Calculated properties

crystal, space group, case, theory, remark, result, experiment
trilayer nickelate La₄Ni₃O₈, -, -, PET-OMAD-S (machine-learned potential), -, cell volume per atom 13.3 Å3/atom, volume = 13.72 Å³/atom (diffraction)
Hf₅In₂Sn, I4/mmm, -, SevenNet-l3i5 (machine-learned potential), -, B_0 97 GPa, -
Cr₃Co₃C, Fd3̄m, -, PBE, -, E_form 0.08 eV atom⁻¹, -
Sn₃Se₄, C2/m, "-3% biaxial strain in (001), no Poisson relaxation", HSE06, -, calculated energy gap 0.00 eV, -
Mg3Hg3S4Te2, P3m1, -, r2SCAN, -, E_form -0.80 eV atom⁻¹, -
Ta₃Pd₂, I4/mmm, -, PET-OMAD-S (machine-learned potential), -, cell volume per atom 16.4 Å3/atom, -
2H-WS2, P63/mmc, -, HSE06+D3, -, cell volume per atom 18.0 Å3/atom, volume = 17.68 Å³/atom (diffraction)
HfCr₂C₂, R3̄m, fixed HfW₂C₂ cell, r2SCAN, -, DOS within ~0.2 eV of E_F 0.597 states/eV per atom; spin polarization ratio near the Fermi energy 0.16 %; highest spin magnetic moment among all atomic sites 2.602 μB, -
C₁₂H₁₂N₂Se₂, P1̄, -, GLLB-SC, -, directional harmonic mean hole mass ⟨1/m_h*⟩⁻¹ 2.282 mₑ, -
Au₂CuSn₄, C2/m, +1.5% (010) biaxial strain, PET-OMat-S (machine-learned potential), -, cell volume per atom 23.8 Å3/atom, -
Ru₆Cu₂IrCo₆, Cm, +1.6% axial strain in the [001] direction, r2SCAN, not the ground state, DOS within ~0.4 eV of E_F 0.994 states/eV per atom; spin polarization ratio near the Fermi energy -9.33 %; highest spin magnetic moment among all atomic sites 2.063 μB; strain energy 3.425 meV/atom; axial stress under uniaxial loading (tensile positive) 5.400 GPa, -
V3Al, Cmcm, -, PBEsol, -, G_VRH 59.99 GPa; VRH-averaged elastic modulus E 161.2 GPa; polycrystalline Poisson's ratio ν (Hill average) 0.344; v_L (polycrystal) 6.734 km/s; aggregate shear-wave velocity V_S 3.288 km/s; Debye temperature derived from elastic moduli 462.4 K, -